M06-2X gives ZnCd4SeTe4 (No. 8) a calculated largest energy gap near the Fermi level of 3.780 eV and a calculated ε(lowest unoccupied) − ε(highest occupied) of 3.780 eV. DFT-LDA gives Zn3Cd5Se8 (No. 8) a calculated largest energy gap near the Fermi level of 0.411 eV and a calculated ε(lowest unoccupied) − ε(highest occupied) of 0.411 eV. SCAN+rVV10 predicts that Cd substituting for Ga (next to 3 As and 1 Sb) in GaAl2As2Sb (P1) (1 in 4) has a calculated largest energy gap near the Fermi level of 0.586 eV and a calculated ε(lowest unoccupied) − ε(highest occupied) of 0.000 eV. HISS gives Sn3Ge2Si7 (No. 156) a calculated largest energy gap near the Fermi level of 0.992 eV and a calculated ε(lowest unoccupied) − ε(highest occupied) of 0.992 eV. HSE gives a lead-on-gold substitution (Pb_{Au}) in AuRbSe (No. 63) (1 in 8) a calculated largest energy gap near the Fermi level of 1.123 eV, a calculated ε(lowest unoccupied) − ε(highest occupied) of 0.950 eV, a net spin magnetization integrated over the cell of 1 μB and a maximum local spin moment of 0.240 μB. BEEF-vdW gives Cr2Ba3S6 (No. 167) (remark: not the ground state) a calculated largest energy gap near the Fermi level of 0.858 eV and a calculated ε(lowest unoccupied) − ε(highest occupied) of 0.858 eV. SCAN+rVV10 gives Cr2ScRbO8 (No. 12) a calculated largest energy gap near the Fermi level of 2.658 eV and a calculated ε(lowest unoccupied) − ε(highest occupied) of 2.658 eV. In experiments on undoped V2Zn3O8 (Cmce), the band gap is 2.96 eV (powder, UV-vis absorption edge with integrating sphere). DFT-LDA predicts that a cobalt-on-zinc substitution (Co_{Zn}) (site 1 of 2) in V2Zn3O8 (No. 64) (1 in 6) (remark: doubtful) has a calculated largest energy gap near the Fermi level of 0.755 eV.